First-principles data

We ran PET-OMAD-S+D3(BJ) (machine-learned potential) on BaGeAs₂O₈ (space group C2/m) (ε_biax = +1.6% in the (001) plane, all other strains zero) and found that its E(ε) − E(0) is 4.394 meV per atom and its average of the two in-plane principal stresses (tension taken as positive) is 3.104 GPa.

When ordered AlAs₀.₈Sb₀.₂ (space group Imm2) (ε_biax = +3.6% in the (001) plane, all other strains zero) is calculated with PBEsol, the E(ε) − E(0) is 27.18 meV per atom and the average of the two in-plane principal stresses (tension taken as positive) is 4.703 GPa.

When C₅H₈F₄N₂O (space group C2/c) (at a pressure of 1.5 GPa) is calculated with r²SCAN+D3(BJ), the a is 9.792 angstrom, the unit-cell edge length b is 10.35 angstrom, the lattice constant c is 6.595 angstrom, the density is 1.956 g/cm3, the mean nearest-neighbour (NN) spacing is 1.227 angstrom and the min. C–1NN distance is 1.089 angstrom. Experiment gives C5H8F4N2O (C2/c) a = 10.33, b = 10.607, c = 6.864 Å (93 K, on the paper's own axes).

When Ta2Te8ICl (space group C2) is calculated with rev-vdW-DF2, the enthalpy of formation is -0.4 eV atom⁻¹.

We ran HSE06 on NaDyO₂ (space group R3̄m) and found that its computed E_g is 0.0 eV.

We ran PBEsol on MoZrTi₂O₈ (space group P422) and found that its net spin moment is 0.2 μB/atom.

When Ca₂HgO₃ (space group Immm) is calculated with r2SCAN, the enthalpy of formation is -2.3 eV atom⁻¹.

When Sc₂O₃ (space group R3̄) is calculated with PBEsol (remark: without LO-TO splitting), the highest phonon wavenumber at q = 0 (without LO–TO splitting) is 647 cm-1. In the lab, Sc2O3 (Ia-3) shows a highest zone-centre phonon of 669 cm⁻¹ (powder, Raman).

When Ti₂PtAl₃ (space group P6₃/mmc) ((0001)-plane biaxial strain: +2%) is calculated with PBEsol, the N(E) within ~0.4 eV of E_F is 0.946 states/eV per atom, the degree of spin polarisation around E_F is -5.78 %, the largest local magnetic moment (spin contribution) is 0.294 μ_B, the E(ε) − E(0) is 9.628 meV per atom and the average of the two in-plane principal stresses (tension taken as positive) is 4.719 GPa.

When Pd₃Fe (space group P6₃/mmc) is calculated with PET-OMat-S (machine-learned potential), the G_H is 42.30 GPa, the Hill-averaged Young's modulus is 115.8 GPa, the C11 is 218.8 GPa, the C12 is 119.5 GPa, the C13 is 99.25 GPa and the C33 is 245.2 GPa.

When K₂VCl₃F (space group Immm) (ferromagnetic) is calculated with optB88-vdW, the average volume per atom is 23 Å3/atom.

When HfZrMoO6 (space group Cm) is calculated with LDA, the largest local magnetic moment (spin contribution) is 1.538 μ_B.

When C₂H₈ClNOPb (space group P1̄) is calculated with r²SCAN+D3(BJ), the electron effective mass is 2.95 mₑ.

We ran MACE-MPA-0 (machine-learned potential) on BaMgSi (space group P6₃/mmc) and found that its C44 is 24.43 GPa, its Poisson's ratio (Voigt–Reuss–Hill average) is 0.269, its polycrystalline longitudinal sound velocity is 4.233 km s⁻¹, its polycrystalline shear wave velocity is 2.380 km s⁻¹ and its Debye temperature Θ_D from the average sound velocity is 254.4 K.

We ran MACE-MPA-0 (machine-learned potential) on Nb₂Ni₃Co (space group R3̄m) and found that its enthalpy of formation is -0.2 eV atom⁻¹.

We ran r²SCAN+SOC on TiIrSi (space group Pnma) and found that its N(E) within ~0.4 eV of E_F is 0.610 states/eV per atom.